Computed values

Compound & Symmetry & System & Functional & Remark & Result & measured \\
\hline
Bi$_5$SbTe$_9$ & - & 2D sheet & PBE & - & E$_{vac}$ − E$_{VBM}$ 5.34 eV & - \\
Sc2ReO5 & P4/n & on the lattice of Y2ReO5 & PBE & doubtful & conduction-band effective mass 1.52 mₑ & - \\
monoclinic In$_3$Ga$_2$AlP$_6$ & Cm, monoclinic & - & PET-MAD-S 1.6+D3(BJ) (machine-learned potential) & without LO-TO splitting & highest optical phonon frequency at Γ 425 1/cm & - \\
monoclinic ordered Ge$_{1.5}$Si$_{1.5}$N$_4$ & Pm, monoclinic & (001) in-plane biaxial strain of +0.75% & r2SCAN & - & largest Si–ligand distance in the first coordination shell 1.789 angstrom; perpendicular strain ε$_⊥$ along the (001) normal -0.569 % & - \\
orthorhombic CaZn$_3$Se$_4$ & Amm2, orthorhombic & - & HSE06@PBE & - & calculated direct band gap 2.169 eV & - \\
TiMoSe$_3$Te & - & 2D sheet & optB88-vdW & doubtful: it includes the strain energy of another functional's geometry & heat of formation -0.58 eV/atom & - \\
trigonal YGa$_2$N$_3$ & P-3m1, trigonal & - & PET-MAD-S 1.6 (machine-learned potential) & - & mean atomic volume 11.0 Å³/atom & - \\
rhombohedral CoPd & R-3m, rhombohedral & -1.5% [0001] uniaxial strain & LDA & - & D(E) averaged from about 0.2 eV below to about 0.2 eV above E$_F$ 1.122 states/eV per atom; mean magnitude of the group velocity on the Fermi surface 3.496 10⁵ m/s; spin polarization near E$_F$ -73.90 %; largest atomic spin magnetic moment 1.855 μB & unstrained Co0.5Pd0.5 (alloy, Fm-3m): ordered moment = 1.97 μB (for Co, magnetic diffuse neutron scattering) \\
trigonal ordered Cd$_{0.25}$Zn$_{0.75}$S & P3m1, trigonal & applied [0001]–[11-20] shear of +6.75% & PBE & - & m$_h$* (harmonic average over directions) 0.537 mₑ; strain energy 7.018 meV/atom; shear stress 1.540 GPa & - \\
LiNa2CuTe2 & P-6m2 & - & HSEsol & - & calculated VBM–CBM gap 1.82 eV & - \\
tetragonal RbCuMnS$_2$ & I-4m2, tetragonal & - & PBEsol & - & mean atomic volume 20.2 Å³/atom & - \\
tetragonal ordered AgI$_{0.5}$Br$_{0.5}$ & P4/nmm, tetragonal & - & PBE+D3 & - & calculated VBM–CBM gap 0.97 eV & - \\
CaMg4Mn & P-6m2 & - & MACE-MPA-0 (machine-learned potential) & - & mean atomic volume 24.9 Å³/atom & - \\
tetragonal BaTiO3 & P4mm & +3% biaxial strain in the (110) plane, other dimensions held & rigid-ion Morse (force field) & doubtful; without LO-TO splitting & highest optical phonon frequency at Γ 616 1/cm & unstrained BaTiO3 (P4mm): highest zone-centre phonon = 515 cm⁻¹ (single crystal, Raman) \\
rhombohedral Li$_3$SbS$_3$ (lithium thioantimonate(III)) & R3c, rhombohedral & - & HSE06@PBE & - & calculated direct band gap 3.369 eV & - \\
ψ-Au$_3$In$_2$ & - & - & PBE & - & D(E) averaged from about 0.2 eV below to about 0.2 eV above E$_F$ 0.287 states/eV per atom & - \\